First-principles data

## V3GeS4O (P-6m2)
CHGNet 0.3.0 (machine-learned potential) results
elastic constant C44: 47.28 GPa
Poisson's ratio (Hill): 0.327
longitudinal wave speed c_L in a polycrystal: 5.741 km/s
v_t (polycrystal): 2.914 km/s
elastic-constant Debye temperature T_D: 374.6 K

## AsCu₂Mn₂Sb (P4mm, no. 99)
PBE results
remark: not the ground state
density of states within about 0.2 eV of the Fermi energy: 0.598 states/eV per atom
spin polarisation in the vicinity of the Fermi level: -38.45 %
max. atomic spin moment m_s: 3.453 μB

## Al₂NV₃ (P4₁32, no. 213), (001) biaxial strain, ε_∥ = +3%, ε_⊥ = 0
LAK results
density of states within about 0.4 eV of the Fermi energy: 0.573 states/eV per atom

## Y6MoO12 (R-3)
PBEsol results
theoretical VBM–CBM gap: 2.33 eV

## CaCrO4 (I41/amd), -1.5% biaxial strain in the (001) plane
PBE results
volume: 13.9 A^3/atom
measured: unstrained CaCrO4 (I41/amd): volume = 13.89 Å³/atom (diffraction)

## HfO₈Sn₃ (C2/m, no. 12)
PBE results
volume: 12.7 A^3/atom

## Ti3CN2 (C2/m), Immm order
GFN1-xTB (tight binding) results
energy relative to the C2/c ordering: 1.097 meV atom⁻¹

## Al₃C₆Zr₄ (P6₃/mmc, no. 194)
PBE results
density of states within about 0.4 eV of the Fermi energy: 0.096 states/eV per atom

## C₄GePb₂Si₃ (R3m, no. 160), in the unit cell of Sn₂Si₃C₄Ge
r²SCAN results
density of states within about 0.2 eV of the Fermi energy: 0.185 states/eV per atom

## CdMn₂O₄ (cadmium manganite) (I4₁/a, no. 88)
LDA results
remark: not the ground state
net magnetization: 1.14 Bohr magnetons per atom

## C₅Si₄Sn (I4̄, no. 82), pressurized to 3 GPa
PBEsol results
unit-cell edge length a: 7.047 Å
lattice parameter c: 4.473 Å
ρ_calc: 4.352 g/cc
mean nearest-neighbour distance: 1.905 Å
distance from silicon to the closest atom in its first coordination shell: 1.876 Å
longest Si bond length in the first coordination shell: 1.909 Å

## Cs₂GeI₆ (Fm3̄m, no. 225), ε = -3.6% along [110], all other strain components zero
HSE06 results
remark: doubtful: the step to a band edge, which was taken from another method's bands, may not hold here
theoretical VBM–CBM gap: 0.00 eV

## O₆Pb₂SnTi (Amm2, no. 38)
PBE results
volume: 13.8 A^3/atom

## tausonite (strontium titanate), -0.75% (111) biaxial strain
rigid-ion Morse (force field) results
volume: 11.9 A^3/atom
measured: unstrained SrTiO3 (Pm-3m): volume = 11.91 Å³/atom (diffraction)

## Cu₂GeO₆Sn (R3, no. 146)
MACE-MPA-0 (machine-learned potential) results
volume: 11.0 A^3/atom

## In₆P₅Sb (Cm, no. 8), ε = +1% along [100], all other strain components zero
PBEsol results
mean nearest-neighbour distance: 2.574 Å
distance from phosphorus to the closest atom in its first coordination shell: 2.545 Å
longest P bond length in the first coordination shell: 2.604 Å